Within PBEsol, calcium titanium germanide (Ca2Ti3Ge4) in P2_1/c, #14 is found to have a formation energy of -0.67 eV/atom.
Within HSE06, Sr7CrTa4V4O24 in Cmm2, #35 is found to have a total magnetic moment per atom of 0.00 μB per atom.
Within r2SCAN, spinel Hf3N4(310) surface is found to have a surface energy of 2.02 J/m².
Within r2SCAN, the (0001) surface of KIrSeS in P-3m1 (remark: may be polar) is found to have a surface energy of 0.60 J/m².
Within r2SCAN, Sr2B2O5 in P-1 is found to have a K_0 of 72 GPa.
manganese niobium sulfide (MnNb7S16) in Pmma, #51 was studied in r2SCAN+rVV10, where its largest atomic magnetic moment equals 2.31 Bohr magnetons, its magnetization equals 0.08 T, its spin polarization ratio at the Fermi energy (absolute value) equals 18 % and its energy advantage of parallel spin alignment over the best alternative arrangement equals -31 meV per magnetic atom.
Within HSE06, silver copper gallium oxide (AgCu2Ga3O6) in P6_3/mmc, #194 is found to have a total magnetic moment per atom of 0.00 μB per atom.
In the lab, SiO2 (P3221) shows a volume of 12.56 Å³/atom (diffraction). LTA-type zeolite SiO2 was studied in r2SCAN, where its volume equals 23.5 Å^3/atom.
Ca12Mg5AuIr6O36 in P-1, #2 was studied in r2SCAN (remark: the magnetic order is undecided), where its largest atomic magnetic moment equals 1.12 Bohr magnetons, its magnetization equals 0.05 T and its energy advantage of parallel spin alignment over the best alternative arrangement equals -38 meV per magnetic atom.
cesium technetium oxide (CsTcO4) in Pnma, #62 was studied in r2SCAN+rVV10, where its volume equals 19.1 Å^3/atom.
Within HSE06, Sr3PbSc2As2O12 in Pn-3m, #224 is found to have a theoretical band-gap energy (incl. SOC) of 5.13 eV.
Within r2SCAN+rVV10, titanium tantalum tungsten oxide (Ti3Ta2WO14) in P2_1/m, #11 is found to have a modulus of rigidity of 58 GPa and a Young's modulus E of 153 GPa.